C5 Fe1 O5 [C2/c], (100) biaxial strain, ε = -1.2% | PET-MAD-S 1.6+D3(BJ) (machine-learned potential) | volume per atom 14.8 Å³ per atom; vs measured: unstrained C5 Fe1 O5 (C2/c): volume = 16.01 Å³/atom (diffraction)
W5Al2C3 [R-3m], at 10 GPa | GGA-PBEsol | volume per atom 12.2 Å³ per atom
Ca4 Ga3 Rh1 [Pmm2] | r²SCAN | volume per atom 25.3 Å³ per atom
scandium sesquiselenide [Fddd], (001) biaxial strain, ε = +1% | PET-OMAD-S (machine-learned potential) | volume per atom 23.6 Å³ per atom
Cd4 Se3 Te3 Zn2 [Cm] | r²SCAN | volume per atom 29.7 Å³ per atom
Al2 Ga2 N1 P3 [P3m1] | PET-OMat-S (machine-learned potential) | volume per atom 18.2 Å³ per atom
C1 In4 O4 [Cmc2<sub>1</sub>] | r²SCAN | volume per atom 18.6 Å³ per atom
CdZnSe2 [P3m1], -3.6% biaxial strain in the (0001) plane | r²SCAN | volume per atom 24.4 Å³ per atom
mercury(I) azide [P2<sub>1</sub>/c], at a pressure of 1 GPa | r²SCAN+D3(BJ) | volume per atom 15.5 Å³ per atom
ordered Ta<sub>0.25</sub>Nb<sub>0.75</sub>Fe<sub>2</sub> [R3m], ferromagnetic configuration | r²SCAN | volume per atom 13.6 Å³ per atom
NaInGeS4 [I-4] | GGA-PBEsol | volume per atom 26.2 Å³ per atom
Ba3 Ca1 O8 Pb2 [P-3m1] | r²SCAN | volume per atom 18.5 Å³ per atom
Co2 Fe1 Si1 [P4/mmm] | r²SCAN | volume per atom 11.0 Å³ per atom
In6GaBi [P4/mmm], -3% biaxial strain in the (100) plane | MACE-MPA-0 (machine-learned potential) | volume per atom 27.0 Å³ per atom
Ag1 Ba1 Ga1 Mg1 [R3m], at a pressure of 6 GPa | CHGNet 0.3.0 (machine-learned potential) | volume per atom 24.6 Å³ per atom
Ag1 Pt2 [Cmmm] | SevenNet-0 (machine-learned potential) | volume per atom 16.3 Å³ per atom
O6 Sn1 V2 [P-31m], magnetic moments reversed on every other (11-20) plane | r²SCAN | volume per atom 10.4 Å³ per atom
In3 Te4 [R-3m], -0.8% uniaxial strain parallel to [1-100] | r²SCAN+D3(BJ) | volume per atom 30.9 Å³ per atom
thortveitite-type scandium digermanate, at a pressure of 9 GPa | GGA-PBEsol | volume per atom 11.7 Å³ per atom
CuHg2GaSe4 [C2] | r²SCAN | volume per atom 25.4 Å³ per atom
C<sub>8</sub>H<sub>9</sub>NOS [P-1], at a pressure of 4.5 GPa | rVV10 | volume per atom 8.1 Å³ per atom; vs measured: C8H9NOS (P-1) at ambient pressure: volume = 10.35 Å³/atom (223 K, diffraction)
ordered Ge<sub>2.5</sub>Si<sub>1.5</sub>C<sub>3</sub> [Cm] | GGA-PBEsol | volume per atom 12.8 Å³ per atom
Al1 Au1 Cu1 Ga1 [F-43m] | SCAN | volume per atom 14.6 Å³ per atom
Ta4InGa [C2/m], -1% biaxial strain in the (001) plane | r²SCAN | volume per atom 17.9 Å³ per atom